Computed values

* Mn2IrCo2PtAl2 [P-4m2]: PBEsol calculated band gap 0.00 eV
* HfFeHg4 [F-43m]: vdW-DF2 (remark: doubtful: it includes the strain energy of another functional's geometry) formation energy 0.81 eV/atom
* C8H26Al2N4 [P-1], P = 6 GPa: GW (G₀W₀@r²SCAN) calculated band gap 6.19 eV
* NiPbH6 [R-3m], -1.2% equibiaxial strain in (10-10): LDA calculated band gap 2.15 eV
* Ti2Au2AlTl [P-4m2]: LDA (remark: without LO-TO splitting) highest zone-center phonon frequency 301 cm-1
* InLaS2 [R-3m]: PBEsol (remark: without LO-TO splitting) highest zone-center phonon frequency 303 cm-1
* LiScInAl [Pmmm]: PBEsol calculated band gap 0.00 eV
* Cu2B2S3Se [Pc], -1.5% uniaxial deformation along [100]: PBEsol volume 14.4 Å³/atom
* ZnAl2GeO6 [R3]: sX-LDA calculated smallest direct gap 6.244 eV
* rock salt CeN, +0.5% equibiaxial strain in (111): r²SCAN mean Fermi velocity 2.278 10⁵ m/s, energy relative to the unstrained cell 0.514 meV/atom, mean in-plane stress, positive in tension 1.388 GPa
* Zr8Fe3Pt [C222]: MACE-MPA-0 (machine-learned potential) formation energy -0.28 eV/atom
* GdNiAl4Ge2 [R-3m]: optPBE-vdW net magnetic moment 0.87 μB/atom; vs measured: saturation moment per atom 0.8413 μB (polycrystal, in a saturating field, 3 K, VSM magnetisation at 80 kOe)
* L12 VPd3, uniaxial strain ∥ [001]: +4.5%, transverse dimensions constant: PBEsol+DMFT largest lasting moment of a d shell in the paramagnet 1.863 μB, largest instantaneous moment of a d shell 2.513 μB, mass enhancement of the quasiparticles 2.789
* VCr2InB4 [Pmmm]: HSE06 elastic Debye temperature 643.0 K
* Zr2Te [P6_3/mmc]: BLYP density of states within about 0.2 eV of the Fermi level 0.569 states/eV per atom
* V4W4Sn [Imm2], P = 8 GPa: r²SCAN lattice constant a 3.111 Å, lattice constant b 9.215 Å, lattice constant c 9.300 Å, density 13.18 g/cm³, mean distance to the nearest neighbour 2.591 Å, shortest distance from Sn to its first shell of neighbours 2.718 Å
* Li2Ba2SbBi [P-6m2]: HSE06 calculated band gap 1.20 eV
* K2NbCl2Br4 [C2/m], P = 1 GPa: MS-B86bl density of states within about 0.2 eV of the Fermi level 0.977 states/eV per atom
* V5Cu [P4/mmm]: SevenNet-l3i5 (machine-learned potential) lowest optical phonon at the zone centre (negative if imaginary) 93.28 cm⁻¹
* RuAl3Co2 [P3m1]: rSCAN net magnetic moment 0.45 μB/atom
* PtAg3Ga4 [R3]: SevenNet-l3i5 (machine-learned potential) lowest optical phonon at the zone centre (negative if imaginary) 38.96 cm⁻¹
* YScC3N6 [Cm]: LAK calculated smallest direct gap 2.680 eV
* MnTiF6 [P-1], -1% equibiaxial strain in (010): HSE12s calculated band gap 4.23 eV
* Cu9NTe3 [Pm-3m]: r²SCAN bulk modulus 89 GPa
* CaLaGaSi [Amm2]: PBEsol lowest optical phonon at the zone centre (negative if imaginary) 111.6 cm⁻¹
* La5AgSe8 [I-4]: vdW-DF2 calculated smallest direct gap 1.730 eV
* C12O12Ru4S4 [I-43m], P = 3 GPa: GW (G₀W₀@PBE) calculated smallest direct gap 4.215 eV
* FeCuSi [Cmcm]: r²SCAN volume 11.6 Å³/atom
* WRu3 [Imm2]: r²SCAN density of states within about 0.2 eV of the Fermi level 0.788 states/eV per atom, mean Fermi velocity 4.959 10⁵ m/s
* Ta3MnIr4 [Cmmm]: PET-OMat-S (machine-learned potential) formation energy -0.56 eV/atom
* Ba3Sc2O7 [I4/mmm]: r²SCAN formation energy -3.05 eV/atom
* Sr2Mn2OSe2F2 [I4/mmm], FM ordering: r²SCAN volume 18.2 Å³/atom